{"formula": "rhombohedral GaAlN2", "sg": "R-3m", "case": "4.5 GPa", "xc": "r²SCAN", "unit-cell parameter a [angstrom]": 2.905, "lattice parameter c [angstrom]": 14.24, "mass density [g/cm³]": 5.967, "mean NN distance [angstrom]": 2.040, "shortest N–neighbor distance in the first coordination shell [angstrom]": 2.026, "d_max from N to its first coordination shell [angstrom]": 2.085}
{"formula": "rhombohedral Bi2ScAlO6", "sg": "R3", "case": "(0001) biaxial strain, ε = +0.75%", "xc": "r²SCAN", "unit-cell parameter a [angstrom]": 5.604, "lattice parameter c [angstrom]": 13.87, "mass density [g/cm³]": 7.734, "mean NN distance [angstrom]": 2.013, "shortest Al–neighbor distance in the first coordination shell [angstrom]": 1.898, "d_max from Al to its first coordination shell [angstrom]": 1.985}
{"formula": "Mg3BN3", "sg": "P4/mmm", "case": "+1% biaxial strain in the (001) plane", "xc": "r²SCAN", "unit-cell parameter a [angstrom]": 3.108, "lattice parameter c [angstrom]": 7.819, "mass density [g/cm³]": 2.765, "mean NN distance [angstrom]": 1.750, "shortest Mg–neighbor distance in the first coordination shell [angstrom]": 2.009, "d_max from Mg to its first coordination shell [angstrom]": 2.267, "measured": "Mg3BN3 (tetragonal, high-pressure phase): density 2.8 g/cm³ (calculated from lattice parameters)"}
{"formula": "LiSrP", "sg": "P-6m2", "xc": "r²SCAN", "unit-cell parameter a [angstrom]": 4.282, "lattice parameter c [angstrom]": 4.250, "mass density [g/cm³]": 3.088, "mean NN distance [angstrom]": 2.735}
{"formula": "Sc3GaN", "sg": "Pm-3m", "xc": "r²SCAN", "unit-cell parameter a [angstrom]": 4.369, "mass density [g/cm³]": 4.353, "mean NN distance [angstrom]": 2.365}
{"formula": "tetragonal Cu2InGaTe4", "sg": "I-42m", "case": "(001) biaxial strain, ε = +0.5%", "xc": "r²SCAN", "unit-cell parameter a [angstrom]": 6.172, "lattice parameter c [angstrom]": 12.14, "mass density [g/cm³]": 5.903, "mean NN distance [angstrom]": 2.622, "shortest Te–neighbor distance in the first coordination shell [angstrom]": 2.581, "d_max from Te to its first coordination shell [angstrom]": 2.829}
{"formula": "powellite (calcium molybdenum oxide)", "xc": "r²SCAN", "unit-cell parameter a [angstrom]": 5.236, "lattice parameter c [angstrom]": 11.39, "mass density [g/cm³]": 4.253, "mean NN distance [angstrom]": 1.891, "average distance from Ca to its 8 nearest neighbors [angstrom]": 2.458, "measured": "a = 5.224, c = 11.427 Å (tetragonal scheelite, synchrotron powder XRD), density 4.26 g/cm³ (powellite)"}
{"formula": "Cu2GeTe3", "sg": "Imm2", "case": "+1% biaxial strain in the (010) plane", "xc": "r²SCAN", "unit-cell parameter a [angstrom]": 4.331, "b-axis length [angstrom]": 12.57, "lattice parameter c [angstrom]": 5.991, "mass density [g/cm³]": 5.933, "mean NN distance [angstrom]": 2.580, "shortest Cu–neighbor distance in the first coordination shell [angstrom]": 2.570, "measured": "Cu2GeTe3 (Imm2): a = 4.212 Å (X-ray powder diffraction, on the paper's own axes); unstrained Cu2GeTe3 (phase not stated): density 5.92 g/cm³"}